Calculated properties

r2SCAN predicts that TiGeO₄ in Pmn2₁, no. 31 has a formation energy of -2.56 eV/atom.
HSE06+D3 predicts that Bi₂Te₂S in R3m, no. 160 has a calculated band gap of 0.29 eV. In the lab, Bi2Te2S (R-3m) shows a band gap of 0.22 eV (polycrystal, from the Seebeck coefficient against temperature).
PBE gives Li2CdGeO4 in Pmn21 a mean electron effective mass of 0.37 m_e.
r2SCAN gives AcPdSi3 in I4mm a phonon-limited resistivity at 300 K along the best direction in r2SCAN of 12.74 μΩ cm, a ratio of the highest to the lowest resistivity by direction in r2SCAN of 3.71, a phonon-limited resistivity at 77 K by Ziman's formula in r2SCAN of 2.13 μΩ cm, a rise of the phonon-limited resistivity with temperature at 300 K in r2SCAN of 0.383 % per K, a Drude lifetime of the electrons at 300 K in r2SCAN of 11.6 fs and a plasma energy in r2SCAN of 5.01 eV.
isotropic Eliashberg theory in r²SCAN predicts that Rh₂SrBP in P4/nmm, no. 129 has a superconducting temperature by isotropic Eliashberg theory of 1.9 K.
r2SCAN predicts that alpha-Cr₂Ti has a spin polarisation of the current, negative for the minority spin of 0.0 %, a lowest plasma frequency of any direction of 4.27 eV, a highest plasma frequency of any direction of 4.27 eV, a resistivity times mean free path of 13.0 10⁻¹⁶ Ω m², a resistivity times mean free path, along the best axis of 13.0 10⁻¹⁶ Ω m² and a resistivity times mean free path, along the worst axis of 13.0 10⁻¹⁶ Ω m².
r²SCAN+rVV10 gives Ga2S3 in C2221 (no spin) a calculated least direct gap of 2.11 eV. Measurements on Ga2S3 (Cc) find a band gap of 3.2 eV.
r2SCAN gives Ho2InGe2 in P4/mbm a formation energy of -0.79 eV/atom.
r2SCAN predicts that PaZn3 in P63/mmc has a calculated band gap of 0.00 eV.
HSE06 gives Cu2AlBSe4 in I-42m a calculated least direct gap of 1.70 eV, a density of 5.16 g/cm³ and an energy above competing phases of 55 meV/atom.
HSE06 gives NaTiO₅P in Cc, no. 9 a calculated band gap of 4.86 eV.
r²SCAN+rVV10 with independent particles and HSE06's gap gives TlPdCsAs₂ in Cmcm, no. 63 (gap: HSE06, wavelength: 589, thickness: 500) a spread of the onset of absorption between polarisations of 0.00 eV and an electronic permittivity by independent particles of 15.72.